According to GGA-PBE, HgSnSTe (P4/mmm) (at 4 GPa) has an average DOS within approximately ±0.2 eV of the Fermi level of 0.236 states/eV per atom and an average Fermi velocity of 8.044 10⁵ m/s. At the r2SCAN meta-GGA level, Y2Re4SiGeC2 (Amm2) (at 6 GPa) shows a lattice parameter along the a axis of 7.291 Å, a lattice constant b of 3.917 Å, a cell parameter along the c axis of 10.79 Å, a crystallographic density D_x of 11.29 g/cm^3, a mean distance to the closest neighbouring atom of 2.191 Å and a shortest C–X distance (X in the first shell) of 1.922 Å. At the PET-OMat-S+D3(BJ) (machine-learned potential) level, HfZr2SiO8 (C2/m) (uniaxial [100] strain of -3%) shows a strain energy E_s of 4.490 meV atom⁻¹ and a uniaxial stress σ (positive in tension) of -4.072 GPa. According to GGA-PBEsol, B2 PdAl (Pm-3m) has a mean atomic volume of 14.1 Å3/atom. At the PET-MAD-S 1.6 (machine-learned potential) level, γ-Si3N4 (Fd-3m) (at 4 GPa) shows a relative enthalpy ΔH vs. the I-43d polymorph of 35.31 meV atom⁻¹. At the GFN1-xTB (tight binding) level, WSSe (P-6m2) (+2% biaxial strain in the (0001) plane, other dimensions held) shows a directionally averaged hole effective mass (harmonic mean) of 0.691 m_e, a strain energy E_s of 9.974 meV atom⁻¹ and a direction-averaged in-plane stress σ_ip (positive for tension) of 4.222 GPa. As measured, Cu3NbS4 (P-43m) has a volume of 20.80 Å³/atom (294 K, diffraction). At the MACE-MPA-0 (machine-learned potential) level, sulvanite Cu3NbS4 (P-43m) shows a mean atomic volume of 21.4 Å3/atom. According to r2SCAN meta-GGA, In4Te5O (Cm) has an enthalpy of formation of -0.56 eV atom⁻¹. In experiments on ZnTe (F-43m), the band gap is 2.26 eV. According to GW (G₀W₀@PBE), sphalerite ZnTe has a computed E_g of 1.95 eV. At the HSE06 hybrid DFT level, a two-dimensional (2D) nanosheet of CrOCl shows a maximum local spin moment of 2.900 Bohr magnetons. At the GGA-PBEsol level, LaY3N4 (Cmmm) ((001) biaxial strain, ε = -1%) shows a mean atomic volume of 15.0 Å3/atom. According to DFT-LDA, PtNi3GeSi3 (Pm) has an average DOS within approximately ±0.2 eV of the Fermi level of 0.315 states/eV per atom. At the GGA-PBEsol level, TiVW2N2 (C2) shows an average DOS within approximately ±0.4 eV of the Fermi level of 0.445 states/eV per atom. At the PBE0 level, GeTiO4 (P312) (lattice fixed to that of GeSiO4) shows a computed E_g of 6.66 eV. At the GGA-PBE level, CaTiO2Se (P3m1) shows a mean atomic volume of 15.1 Å3/atom. According to GGA-PBEsol, Li3NbS4 (P-43m) has a polycrystalline shear modulus in the Voigt-Reuss-Hill approximation of 6.54 GPa, a polycrystalline Young's modulus (Hill) of 16.49 GPa, an elastic modulus C11 of 31.45 GPa, an elastic modulus C12 of 1.41 GPa and an elastic modulus C44 of 3.46 GPa. According to PET-OMAD-S (machine-learned potential), SnGe2Si2 (R3m) has an elastic modulus C44 of 27.85 GPa. At the r2SCAN meta-GGA level, Sn2HfSiO8 (P2) shows a mean bond length between the Hf site and its 6 nearest neighbours of 2.060 Å. At the MACE-MPA-0 (machine-learned potential) level, Ga4TeSeS2 (Fmm2) shows a mean atomic volume of 25.3 Å3/atom. At the GGA-PBE level, Hf2Nb3CN4 (Immm) shows a mean atomic volume of 11.4 Å3/atom. At the MS2 level, InAl7N8 (P3m1) (on the lattice of GaAl7N8) shows a directionally averaged hole effective mass (harmonic mean) of 0.829 m_e. According to optB88-vdW, macedonite (PbTiO3) ((110) biaxial strain, ε = -1%) (remark: doubtful) has an effective mass of electrons of 0.85 m_e. At the GGA-PBE level, Sc6Ni16Si7 (Fm-3m) shows an enthalpy of formation of -0.76 eV atom⁻¹. According to r2SCAN meta-GGA, Na2FeGeO4 (Pmn2_1) has a computed band gap on the k-point mesh, which may exceed the true gap (0 if below 0.1 eV) of 0.00 eV.